Simulation summary

tetragonal HfZrO₄ (P4̄m2), biaxially strained by -1.5% in the (001) plane by PBEsol => volume 11 Å³ per atom
B2 LaMg (Pm3̄m) by PET-MAD-S 1.6 (machine-learned potential) => volume 32 Å³ per atom [experimental value: volume 31.05 Å³/atom (diffraction)]
tetragonal Cu₂CdSiSe₄ (I4̄), [001] axis strained uniaxially by +0.5% by PBEsol => volume 22 Å³ per atom
orthorhombic CoNiGe₂ (Pmn2₁) by PBEsol => volume 13 Å³ per atom
LaYNb2O8 (P2) by PBEsol => volume 13 Å³ per atom
monoclinic Li₂CdSiO₄ (C2/m), biaxially strained by -1.2% in the (001) plane by PBE => volume 10 Å³ per atom [experimental value: unstrained Li2CdSiO4 (Pnma): volume 11.11 Å³/atom (diffraction)]
cubic AlSb (F4̄3m) by PET-OMAD-S (machine-learned potential) => volume 29 Å³ per atom [experimental value: volume 28.86 Å³/atom (diffraction)]
Sn2GeSiO8 (Cmm2) by SevenNet-l3i5 (machine-learned potential) => volume 11 Å³ per atom
rock-salt ScN (Fm3̄m) by PET-MAD-S 1.6 (machine-learned potential) => volume 11 Å³ per atom [experimental value: volume 10.94 Å³/atom (diffraction)]
B20 CoSi (P213), +2.4% biaxial strain in the (111) plane by r2SCAN => volume 11 Å³ per atom
tetragonal ZrTi₄N₅ (I4/mmm) by LDA => volume 10 Å³ per atom
cubic Cu₂O (Pn3̄m), biaxially strained by +0.8% in the (001) plane by RPBE => volume 14 Å³ per atom [experimental value: unstrained Cu2O (Pn-3m): volume 12.97 Å³/atom (diffraction)]
monoclinic LiAgF₂ (Cm) by PET-MAD-S 1.6 (machine-learned potential) => volume 12 Å³ per atom
GaAl4P5 (Imm2), at 0.5 GPa by GFN1-xTB (tight binding) => volume 21 Å³ per atom
Al3As2Sb (Imm2) by r2SCAN+D3(BJ) => volume 25 Å³ per atom
InGa2ScN4 (P3m1) by PBEsol => volume 13 Å³ per atom
monoclinic IrPt₃Ge₂Si₂ (Pm) by vdW-DF-cx => volume 16 Å³ per atom
orthorhombic TiSnS₄ (Imma) by PET-MAD-S 1.6 (machine-learned potential) => volume 22 Å³ per atom
triclinic SiO₂ (P1) by MACE-MPA-0 (machine-learned potential) => volume 18 Å³ per atom [experimental value: volume 14.74 Å³/atom (diffraction)]
InGaSSe (P3m1) by r2SCAN+D4 => volume 26 Å³ per atom
monoclinic Pt₄GeSi₃ (Pm) by PBE => volume 16 Å³ per atom
Mn3ZnC (Pm-3m), spins alternating (111) planes by PBEsol => volume 11 Å³ per atom
trigonal Pt₂Al₃ (P3̄m1), at a pressure of 5 GPa by MEAM (force field) => volume 16 Å³ per atom
tetragonal GaAlSb₂ (P4̄m2) by PET-OMAD-S (machine-learned potential) => volume 29 Å³ per atom